Crystal  Space group  System  Theory  Remark  Result  measured
CdCo2O3  P3m1  at 16 GPa  CHGNet 0.3.0 (machine-learned potential)  -  mean atomic volume 12.1 A^3/atom  -
PbHfSr2O6  P4/mmm  -  SevenNet-l3i5 (machine-learned potential)  -  G_H 72.91 GPa; Young's modulus E in the Hill approximation 184.7 GPa; elastic constant C11 268.8 GPa; elastic constant C12 68.19 GPa; elastic constant C13 63.91 GPa; elastic constant C33 257.9 GPa  -
SnSi7  R3m  -  LAK  -  calculated energy band gap 0.34 eV  -
Co2FeMoP2  P-62m  -  PBE  -  mean atomic volume 11.6 A^3/atom  -
Li2Na2OTe  R3m  -  MACE-MPA-0 (machine-learned potential)  -  frequency of the lowest Γ-point optical mode (negative values denote imaginary frequencies) -133.1 cm^-1  -
cubic perovskite lead hafnate  -  -  HSE03  -  calculated lowest direct bandgap 3.339 eV  PbHfO3 (perovskite, Pbam): band gap 3.4 eV (optical measurement)
SnO  -  sheet, -0.5% biaxial strain in its plane  LDA  without LO-TO splitting  highest Γ-point phonon frequency 590 cm^-1  -
InS  -  sheet  PBEsol  -  conduction band minimum below the vacuum level 4.77 eV  -
Ge3Si7  Cm  -  PBE  -  formation energy 0.02 eV atom⁻¹  -
ZrHfN2  P4mm  -  PBEsol  -  mean atomic volume 11.6 A^3/atom  -
cadmium chloride  R-3m  +2% equibiaxial strain in (0001), other strain components zero  PBE+D3(BJ)  -  E(ε) − E(0) 4.496 meV/atom; average in-plane stress (σ_xx + σ_yy)/2 (tensile > 0) 1.377 GPa  -
W2Se3S  -  nanosheet, strained -2% along both in-plane axes  HSE06@PBE  -  calculated energy band gap 2.09 eV  -
perovskite barium stannate  -  -  rigid-ion Morse (force field)  -  bulk modulus 154 GPa  bulk modulus 145.87 GPa (cubic, ceramic, 298 K, about 95% dense, derived from measured E and G)
GdYN2  P-6m2  at 5 GPa  PET-OMat-S (machine-learned potential)  -  mean atomic volume 17.0 A^3/atom  -
Sc3BBi  Pm-3m  -  PBE  doubtful: differences from other cells or methods may come from unequal k-meshes, smearings or other settings  longitudinal sound velocity v_l (polycrystalline) 5.280 km/s; S-wave velocity of the polycrystalline material 3.273 km/s; Debye characteristic temperature from elastic data 391.8 K  -
GaAl3Sb2As2  Cmm2  under biaxial strain of +3.6% in the (001) plane  PBE  doubtful: the gap is so narrow that the bands may be inverted  harmonic mean of the directional hole effective masses 0.093 mₑ  -
CrZrHfN3  P3m1  +0.75% [1-100] uniaxial strain  PBEsol  -  mean atomic volume 10.5 A^3/atom  -
WMo3  P2/m  +3% biaxial strain in the (001) plane, other dimensions held  PW91  -  electronic DOS in a window of about ±0.2 eV centered on the Fermi energy 0.594 states/eV per atom  -
AlB5N6  Amm2  -  vdW-DF  -  mean atomic volume 10.5 A^3/atom  -
Sn3Pb4Te7  C2/m  -  PBE  -  formation energy -0.36 eV atom⁻¹  -
GaZnAg4La2  R-3m  -  PET-OMAD-S (machine-learned potential)  -  formation energy -0.17 eV atom⁻¹  -
Y2Sc2InN5  R3m  -3% biaxial strain in the (11-20) plane  AM05  -  mean atomic volume 12.2 A^3/atom  -
AlB3N3P  Pmm2  -  LDA  -  formation energy -0.72 eV atom⁻¹  -
Al2GaInO6  R3  at 2 GPa  PBEsol  -  mean atomic volume 9.7 A^3/atom  -
NbO2  I41/amd  +3% uniaxial strain along [001]  TPSS  -  electronic DOS in a window of about ±0.2 eV centered on the Fermi energy 0.252 states/eV per atom  -
lead iodide  -  nanosheet  r²SCAN  -  valence band maximum below the vacuum level 6.69 eV  -
In5P2As3  R3m  under biaxial strain of -0.75% in the (11-20) plane  PBEsol  -  mean atomic volume 26.8 A^3/atom  -
AlBiLa2O6  R-3  -  SevenNet-l3i5 (machine-learned potential)  -  mean atomic volume 14.1 A^3/atom  -
Sn2Sb2Se5  Cm  +1.6% biaxial strain in the (001) plane  PET-OMat-S (machine-learned potential)  -  E(ε) − E(0) 3.233 meV/atom; average in-plane stress (σ_xx + σ_yy)/2 (tensile > 0) 1.071 GPa  -
Mn2LaKO6  P4/mmm  nonmagnetic calculation  r²SCAN  doubtful: it includes the strain energy of another functional's geometry  total energy relative to the ferromagnetically initialized calculation 1576 meV per Mn atom  -
Co3Fe2  I4/mmm  -  PBE  -  electronic DOS in a window of about ±0.2 eV centered on the Fermi energy 1.002 states/eV per atom; maximum local spin moment 2.541 μB  -
tin monosulfide  -  nanosheet  r²SCAN  -  valence band maximum below the vacuum level 4.83 eV  -